DFT results

## Ag1 Cu2 Pt1 (P2/m, No. 10), under biaxial strain of +2% in the (001) plane
PBEsol results
a-axis length: 4.593 Å
unit-cell edge length b: 2.820 Å
c lattice constant: 4.674 Å
ρ: 12.61 g/cm3
average nearest-neighbor distance: 2.635 Å
minimum first-shell distance around Pt: 2.635 Å

## ScRe2 (P63/mmc)
PBE results
average volume per atom: 17 A^3/atom
experimental value: volume 17.23 Å³/atom (diffraction)

## N4 Pb1 Si2 (P2_1/m, No. 11)
PBEsol results
average volume per atom: 13 A^3/atom

## Mg5 O6 Zn1 (P2/m, No. 10), -1.2% strain applied along the [001] axis
PBE results
remark: without LO-TO splitting
ω_max(Γ): 619 cm-1

## WC-type vanadium nitride (P-6m2, No. 187)
PBE results
remark: without LO-TO splitting
ω_max(Γ): 583 cm-1

## LaSc2LuO6 (R32), on the lattice of LaSc2BiO6
PBE results
average nearest-neighbor distance: 2.156 Å
⟨d⟩ from the Lu site to its 3 NNs: 2.166 Å

## 4H-silicon carbide, under biaxial strain of +1.5% in the (0001) plane
non-SCC DFTB (tight binding) results
average volume per atom: 11 A^3/atom
experimental value: unstrained SiC (R3m): volume 10.36 Å³/atom (diffraction)

## K2 S6 Ta1 V1 (P4/mmm, No. 123)
SevenNet-0 (machine-learned potential) results
bulk modulus K: 67 GPa

## Ca4 Fe1 O8 Ta1 (Cmmm, No. 65)
PBEsol results
remark: doubtful
N(E) within ~0.4 eV of EF: 0.248 states/eV per atom
near-EF spin polarization: -98.37 %

## Al1 As3 Mn2 (P-6m2, No. 187), pressurized to 9 GPa
PBEsol results
relative volume change: -13.05 %

## Re1 S1 Se1 (P-6m2, No. 187)
PBE+D3(BJ) results
remark: without LO-TO splitting
ω_max(Γ): 343 cm-1

## Ge1 Ni1 Pt1 Si1 (Pm, No. 6)
LDA results
N(E) within ~0.2 eV of EF: 0.274 states/eV per atom

## O2 Pt1 S2 Sr2 (I4/mmm, No. 139)
PBE results
N(E) within ~0.2 eV of EF: 0.589 states/eV per atom

## zinc blende gallium nitride (F-43m, No. 216)
PBEsol results
direction-averaged optical dielectric constant: 5.942
experimental value: electronic permittivity 5.3 (zincblende, 300 K)

## Fe1 Ni1 Pt2 (P4/mmm, No. 123)
r2SCAN results
remark: not the ground state
N(E) within ~0.2 eV of EF: 0.550 states/eV per atom
mean magnitude of the group velocity on the Fermi surface: 4.462 10⁵ m/s
near-EF spin polarization: -52.10 %
maximum atom-resolved spin moment: 3.482 μB

## Cd2SeTe (R3m), +2% biaxial strain in the (0001) plane, other dimensions held
PBE results
remark: without LO-TO splitting
ω_max(Γ): 156 cm-1

## Ga1 In5 N6 (Cm, No. 8)
GFN1-xTB (tight binding) results
average volume per atom: 17 A^3/atom

## BiSbTe3, sheet
r2SCAN results
calculated Eg (direct): 1.181 eV

## Ba1 Mn2 O8 Sb2 (R-3, No. 148)
PBE+U results
average volume per atom: 16 A^3/atom

## murdochite-type Ni6MnO8, -1.5% strain along the [110] axis, no transverse cell relaxation
MACE-MPA-0 (machine-learned potential) results
remark: not the ground state
energy difference ΔE with respect to the unstrained lattice: 2.088 meV atom⁻¹
σ_uniaxial (tensile > 0): -4.399 GPa

## Au1 Ge2 O5 Sb1 (P3m1, No. 156)
LDA results
N(E) within ~0.2 eV of EF: 0.353 states/eV per atom

## Bi1 Nb1 O6 Sr2 (Pmm2, No. 25)
PBE results
a-axis length: 4.021 Å
unit-cell edge length b: 7.937 Å
c lattice constant: 5.477 Å
ρ: 5.444 g/cm3
average nearest-neighbor distance: 2.099 Å

## Co8 Mo1 Ni1 (P3m1, No. 156)
PET-OMat-S (machine-learned potential) results
average volume per atom: 11 A^3/atom

## S3 Se1 Sn2 (P3m1, No. 156)
HSE06@PBE results
calculated bandgap: 1.2 eV